Calculated properties

compound	space group	case	method	remark	result	lab value
Ga7P2As3Sb2	R3m	on the lattice of In7P2As3Sb2	DFT-r2SCAN	-	mean distance to the nearest neighbour 2.612 Å; mean distance from the Ga site to its 4 nearest neighbours 2.678 Å	-
SrHfNiAs2	I-4m2	-	PET-OMat-S (machine-learned potential)	without LO-TO splitting	top optical phonon 238 cm-1	-
MgSnTe2	P3m1, no. 156	-	BEEF-vdW	-	bulk modulus 28 GPa	-
Y6InAgZn4	I4/mmm, no. 139	-	DFT (LDA)	-	density of states within about 0.4 eV of the Fermi level 0.891 states/eV per atom	-
BaO4IBr	Aea2, no. 41	-	SevenNet-l3i5 (machine-learned potential)	-	energy of formation -0.9 eV/atom	-
ZrSSe	P2_1/m, no. 11	(100) plane strained biaxially by -1.5%	optPBE-vdW	without LO-TO splitting	top optical phonon 311 cm-1	-
ordered Cs0.5K0.5AgO2	C2, no. 5	-3% (001) biaxial strain, out-of-plane dimension fixed	r²SCAN+D3(BJ)	without LO-TO splitting	top optical phonon 605 cm-1	-
trigonal barium silicide	P-3m1, no. 164	shear strain of +1.8% between the [0001] and [1-100] directions	DFT-r2SCAN	-	density of states within about 0.2 eV of the Fermi level 0.280 states/eV per atom; mean Fermi velocity 5.685 10⁵ m/s; Drude plasma energy (mean over directions) 3.402 eV; resistivity times mean free path, ρλ (mean over directions) 28.45 10⁻¹⁶ Ω m²; energy relative to the unstrained cell 1.319 meV/atom; shear stress 0.907 GPa	-
La2Rh4ZnGe3	P-4m2, no. 115	-	DFT-HSE06	-	calculated band gap 0.0 eV	-
PbGe2	Imm2	on the lattice of SnGe2	DFT-r2SCAN	-	lowest optical phonon at the zone centre (negative if imaginary) 31.84 cm⁻¹	-
magnesium metavanadate (MgV2O6)	C2/m, no. 12	(001) plane strained biaxially by -0.8%	DFT-PBEsol	doubtful: this method may have relaxed the cell to another structure than the given one	lowest optical phonon at the zone centre (negative if imaginary) 94.82 cm⁻¹; mean electronic relative permittivity 4.121	-
ScBiS3	R3c, no. 161	-	DFT-PBEsol	-	energy of formation -1.2 eV/atom	-
Ba2LaPt3Sn3	R32	-	MS-PBEl	-	volume 28 Å³/atom	-
CuNbO3	C2/m, no. 12	(001) plane strained biaxially by -1%	DFT-HSE06	-	calculated smallest direct gap 2.471 eV; energy relative to the unstrained cell 1.059 meV/atom; mean in-plane stress, positive in tension -1.230 GPa	unstrained CuNbO3 (C2/m): smallest direct gap = 2.09 eV (powder, diffuse reflectance)
rock-salt zirconium mononitride	-	ε = +2.4% along [001], all other strain components zero	PET-OMat-S (machine-learned potential)	-	energy relative to the unstrained cell 9.411 meV/atom; uniaxial stress, positive in tension 9.904 GPa	-
LaFBr2	P6_3/mmc, no. 194	ε = +1.5% along [11-20], all other strain components zero	HSE06+D3	-	calculated smallest direct gap 5.118 eV; energy relative to the unstrained cell 1.498 meV/atom; uniaxial stress, positive in tension 1.227 GPa	-
Cd3Pt4Zn	I4/mmm	-	HSE12s	-	volume 16 Å³/atom	-
Cu2ZnSnSe3Te	Cm, no. 8	(001) plane strained biaxially by -1.2%	DFT-PBEsol	without LO-TO splitting	top optical phonon 220 cm-1	-
ordered Mg0.75Hg0.25O	P4/nmm, no. 129	-	DFT (LDA)	-	density of states within about 0.4 eV of the Fermi level 0.038 states/eV per atom	-
Ta3W2V	P4/mmm	-	DFT-HSE06	-	density of states within about 0.2 eV of the Fermi level 0.804 states/eV per atom	-
Li2PtGa	F-43m	-	DFT-HSE06	-	volume 14 Å³/atom	volume = 13.97 Å³/atom (diffraction)
BeZn2S3	Imm2, no. 44	under an applied pressure of 9 GPa	r²SCAN+D3(BJ)-ATM	without LO-TO splitting	top optical phonon 617 cm-1	-
Ga6P3As2Sb	Pmm2, no. 25	-	PET-MAD-S 1.6 (machine-learned potential)	without LO-TO splitting	top optical phonon 366 cm-1	-
Ag2HgSiTe4	I-42m	-	DFT-PBEsol	-	elastic constant C44 21.20 GPa; highest zone-centre vibration of the computed cell 339.2 cm⁻¹; Poisson's ratio (Hill average) 0.363; longitudinal speed of sound in a polycrystal 3.235 km/s; transverse speed of sound in a polycrystal 1.499 km/s; elastic Debye temperature 160.8 K	-